Calculated properties

compound & space group & case & functional & remark & computed energy gap [eV] & observed \\
\hline
tetragonal ordered ZrTiSi$_{0.25}$Ge$_{0.75}$ & I4mm & - & r2SCAN+D3(BJ) & - & 0.0 & - \\
hexagonal Ga$_2$AlN$_3$ (gallium aluminum nitride) & P6$_3$mc & - & GLLB-SC & - & 4.1 & Ga2AlN3 (alloy, P63mc): band gap = 4.09 eV (film, photoluminescence peak) \\
rhombohedral Cu$_2$SnCl$_6$ (copper tin chloride) & R3 & -1.5% (0001) biaxial strain & HSE06+D3(BJ) & - & 2.4 & - \\
orthorhombic MgNb$_2$O$_5$ (magnesium niobium oxide) & Cmcm & - & PBEsol & doubtful: the gap is so narrow that the bands may be crossed or inverted & 0.1 & - \\
Ag2ZnSiS4 & Pmn21 & +1% biaxial strain in the (001) plane & PBEsol & - & 1.3 & unstrained Ag2ZnSiS4 (Pc): optical gap = 3.28 eV \\
tetragonal ordered ZnS$_{0.25}$Se$_{0.25}$Te$_{0.5}$ & I-42m & - & HSE06 & - & 1.9 & - \\
tetragonal ordered Zr$_{2.5}$Ti$_{0.5}$Sn & I4/mmm & - & PBEsol & - & 0.0 & - \\
rhombohedral AuC$_4$Cs$_3$N$_4$ & R3c & - & HSE06 & - & 5.5 & - \\
tetragonal Ta$_2$ZnAl intermetallic & I4/mmm & in the Ta$_2$AuAl lattice & LDA & - & 0.0 & - \\
In6NP4As & P3m1 & - & r2SCAN50 & - & 2.0 & - \\
monoclinic Bi$_3$K$_3$SSe$_3$Te$_2$ & Cm & - & r2SCAN+rVV10 & - & 1.4 & - \\
tetragonal AlY$_2$Sc intermetallic & P4/mmm & - & HSE06 & - & 0.0 & - \\
Br6 K2 La1 Rb1 & R3 & +0.5% equibiaxial strain in (0001) & r2SCAN & - & 4.6 & - \\
tetragonal CsLiMgTe$_2$ (cesium lithium magnesium telluride) & I-4m2 & - & HSE06 & - & 3.3 & - \\
tetragonal CuFSeSr & P4/nmm & ε_[110] = +1%, uniaxial & HISS & - & 2.9 & CuFSeSr (P4/nmm): band gap = 2.8 eV (film, UV-vis-NIR optical transmission) \\
rhombohedral ordered In$_{0.2}$Al$_{0.8}$P$_{0.6}$As$_{0.4}$ & R3m & at a pressure of 1.5 GPa & HSE06 & - & 1.8 & - \\
Ga3BP4 & R3m & - & r2SCAN0 & - & 2.5 & - \\
monoclinic As$_2$BaHfO$_8$ & C2/m & - & HSEsol & - & 6.0 & - \\
Sc3AlN4 & R-3m & +1% biaxial strain in the (0001) plane & vdW-DF-cx & - & 0.2 & - \\
trigonal RuAg intermetallic & P3m1 & - & PBEsol & - & 0.0 & - \\
hexagonal AuCu$_6$Si (gold copper silicide) & P-6m2 & - & TM & - & 0.0 & - \\
tetragonal RuIr intermetallic & P4/nmm & - & PBEsol+DMFT & - & 0.0 & - \\
HgHfF6 & R-3 & - & PBEsol & - & 3.7 & - \\
monoclinic ordered Mg$_{0.75}$Zn$_{0.25}$Se & Cm & - & GW (G0W0 from HSE06) & - & 3.9 & - \\
triclinic Al$_2$BaSe$_6$Si & P1 & +2.4% (010) biaxial strain & HSE06 & - & 3.5 & - \\
monoclinic Ba$_4$I$_5$P & C2/m & - & r2SCAN0 & - & 3.3 & - \\
monoclinic ordered Cd$_{0.25}$Zn$_{0.75}$Se$_{0.5}$Te$_{0.5}$ & Pm & -1.2% (010) biaxial strain & PBEsol & - & 0.6 & - \\
tetragonal BMg$_3$N$_3$ & P4/mmm & ε_[110] = +1.2%, uniaxial & HSE06 & - & 1.2 & - \\
monoclinic Mo$_3$Ag intermetallic & P2/m & - & optB88-vdW & - & 0.0 & - \\
monoclinic ZrTiZnN (zirconium titanium zinc nitride) & P2/m & - & HISS & - & 0.0 & - \\
SnAs2Se4 & R-3m & - & r2SCAN & - & 0.4 & - \\
Ga3Al2PSb4 & R3m & - & HISS & doubtful & 0.4 & - \\